First-principles data

wurtzite ZnS [P63mc]
functional: PBEsol
remark: without LO-TO splitting
top optical phonon: 337 cm⁻¹
experimental value: ZnS (F-43m): highest zone-centre phonon = 277 cm⁻¹ (Raman scattering at room temperature)

SnTiCa2O6 [P4mm]
functional: MACE-MPA-0+D3(BJ) (machine-learned potential)
remark: without LO-TO splitting
top optical phonon: 816 cm⁻¹

Sn3Si3C4Ge2 [Cm]
functional: PET-OMAD-S (machine-learned potential)
remark: without LO-TO splitting
top optical phonon: 758 cm⁻¹

stishovite (silicon(IV) oxide), ε = +2.4% along [110], all other strain components zero
functional: PBE
remark: without LO-TO splitting
top optical phonon: 883 cm⁻¹
experimental value: unstrained SiO2 (P42/mnm): highest zone-centre phonon = 966.2 cm⁻¹ (Raman)

rutile TiO2 [P42/mnm]
functional: PBEsol
remark: without LO-TO splitting
top optical phonon: 795 cm⁻¹
experimental value: highest zone-centre phonon = 826 cm⁻¹ (rutile, single crystal, B2g mode)

WTi3Si8 [Amm2]
functional: PET-OMat-S (machine-learned potential)
remark: without LO-TO splitting
top optical phonon: 438 cm⁻¹

SnZrCa2O6 [Pmm2]
functional: SevenNet-l3i5 (machine-learned potential)
remark: without LO-TO splitting
top optical phonon: 742 cm⁻¹

hafnium(IV) telluride [P-3m1]
functional: LDA
remark: without LO-TO splitting
top optical phonon: 186 cm⁻¹

PbCdTi2 [Pmmm], -0.75% (001) biaxial strain
functional: WC
remark: without LO-TO splitting
top optical phonon: 235 cm⁻¹

thorium monosilicide [P63/mmc], ε_[0001] = +3%, uniaxial
functional: PBEsol
remark: without LO-TO splitting
top optical phonon: 270 cm⁻¹

CaCd2As2 [P-3m1]
functional: PBEsol+D3(BJ)
remark: without LO-TO splitting
top optical phonon: 199 cm⁻¹

GeSi2O6 [C2], ε_[100] = +2%, uniaxial
functional: PET-OMat-S (machine-learned potential)
remark: without LO-TO splitting
top optical phonon: 1093 cm⁻¹

Pt2PdSi3 [P4mm]
functional: SevenNet-l3i5 (machine-learned potential)
remark: without LO-TO splitting
top optical phonon: 367 cm⁻¹

CsCl-type RuHf
functional: PBE
remark: without LO-TO splitting
top optical phonon: 162 cm⁻¹

CsSrCl3 [P1]
functional: PET-OMat-S (machine-learned potential)
remark: doubtful; without LO-TO splitting
top optical phonon: 221 cm⁻¹

R8 Si [R-3], -0.5% uniaxial strain along [0001]
functional: PBE
remark: without LO-TO splitting
top optical phonon: 472 cm⁻¹
experimental value: unstrained Si (diamond, Fd-3m): highest zone-centre phonon = 520.2 cm⁻¹ (single crystal, 298 K, Raman scattering)